- MoH3F3 (R3m), at 8 GPa: r2SCAN+D3(BJ) volume 7.7 Å3/atom
- tetragonal Ba$_{2}$CaReO$_{6}$: DFT (PBEsol) (remark: doubtful: the cell's symmetry or starting geometry may have kept it from a lower structure) volume 14.4 Å3/atom; vs lab value: volume = 14.56 Å³/atom (diffraction)
- La$_{4}$FeCuCo$_{2}$Ge$_{8}$ (Cm), -4.5% biaxial strain in the (001) plane: PET-OMAD-S (machine-learned potential) volume 18.0 Å3/atom
- ScPt$_{5}$Sb (P4/mmm): HSE06 hybrid DFT volume 17.2 Å3/atom
- CO$_{2}$ (P4$_{2}$/mnm), at 1.5 GPa: DFT-LDA volume 11.4 Å3/atom; vs lab value: CO2 (Pa-3) at ambient pressure: volume = 14.82 Å³/atom (150 K, diffraction)
- Ba$_{2}$IrNiZn$_{6}$ (R$\bar{3}$m), -2% uniaxial strain along [1-100]: DFT (PBEsol) volume 20.8 Å3/atom
- 2H-NbSe$_{2}$, +4.5% uniaxial strain along [1-100]: optB88-vdW volume 23.5 Å3/atom; vs lab value: unstrained NbSe2 (P63/mmc): volume = 21.44 Å³/atom (diffraction)
- CaGa4O7 (C2/c): r2SCAN meta-GGA volume 13.7 Å3/atom; vs lab value: volume = 13.36 Å³/atom (diffraction)
- InGa$_{3}$N$_{4}$ (R3m): PET-OMAD-S (machine-learned potential) volume 12.4 Å3/atom
- Ti$_{2}$Zr$_{2}$O (P4/mmm), +1.6% biaxial strain in the (110) plane: OFR2 volume 16.7 Å3/atom
- Cd$_{4}$MgHgSe$_{4}$Te$_{2}$ (Pmm2), at 4.5 GPa: optB88-vdW (remark: doubtful: the cell isn't fully relaxed) volume 29.2 Å3/atom
- CoCu2In4 (R-3m): HSE06 hybrid DFT (remark: doubtful) volume 19.2 Å3/atom
- SiC$_{2}$N$_{4}$ (Pn$\bar{3}$m), +3.6% biaxial strain in the (111) plane: HSE06 hybrid DFT volume 20.3 Å3/atom
- C40 TaSi2 (P6422), +2% uniaxial strain along [11-20]: AM05 volume 14.4 Å3/atom; vs lab value: unstrained TaSi2 (P6422): volume = 14.47 Å³/atom (diffraction)
- Pb4ZnS4Se (R3m): MACE-MPA-0 (machine-learned potential) volume 26.2 Å3/atom
- HfZrMoTiO$_{8}$ (P222), +0.8% uniaxial strain along [010]: r2SCAN meta-GGA volume 10.6 Å3/atom
- PtS (P42/m), +2% biaxial strain in the (100) plane: HSE06 hybrid DFT volume 17.3 Å3/atom; vs lab value: unstrained PtS (P42/mmc): volume = 18.36 Å³/atom (diffraction)
- Sn$_{3}$Si$_{5}$C$_{8}$ (P3m1): rev-vdW-DF2 volume 13.3 Å3/atom
- Cr$_{2}$Mn$_{3}$Al (P4/mmm), +1.5% biaxial strain in the (100) plane: r2SCAN meta-GGA volume 11.4 Å3/atom
- La$_{4}$SbS$_{7}$ (P$\bar{4}$m2): DFT (PBEsol) volume 22.7 Å3/atom
- NbRuFeIn (F$\bar{4}$3m), +3% biaxial strain in the (001) plane: MACE-MPA-0 (machine-learned potential) volume 16.2 Å3/atom
- La$_{3}$RhS$_{2}$ (I4/mmm): DFT (PBEsol) volume 24.9 Å3/atom
- Zn$_{2}$Ni$_{12}$CuAg (Cmmm), -2.25% biaxial strain in the (001) plane: PET-OMat-S (machine-learned potential) volume 11.3 Å3/atom
- NbIr$_{2}$Co (P4/mmm): DFT (PBEsol) volume 13.7 Å3/atom
- Hf$_{4}$N$_{2}$AsS (P$\bar{6}$m2): DFT-LDA volume 14.1 Å3/atom
- Hg3PbTe4 (P-43m): HSE06 hybrid DFT volume 38.6 Å3/atom
- rock-salt GaN (Fm-3m): HSE06 hybrid DFT volume 9.3 Å3/atom; vs lab value: GaN (P63mc): volume = 11.52 Å³/atom (diffraction)
- C$_{12}$H$_{6}$N$_{2}$O$_{2}$S (P2$_{1}$/c), at 6 GPa: PET-OMAD-S+D3(BJ) (machine-learned potential) volume 8.4 Å3/atom; vs lab value: C12H6N2O2S (P21/c) at ambient pressure: volume = 10.99 Å³/atom (120 K, diffraction)
- Cu$_{3}$AgAl$_{3}$ (P1), P1 order with 42% unlike pairs: r2SCAN meta-GGA volume 13.7 Å3/atom
- SiHCl3 (P63), at 2 GPa: r2SCAN+D3(BJ) volume 21.3 Å3/atom
- WCl$_{3}$Br (C2/m), at 2 GPa: rev-vdW-DF2 volume 22.3 Å3/atom
- PtN$_{2}$ (Pa$\bar{3}$), -1.5% biaxial strain in the (111) plane: r2SCAN meta-GGA volume 9.2 Å3/atom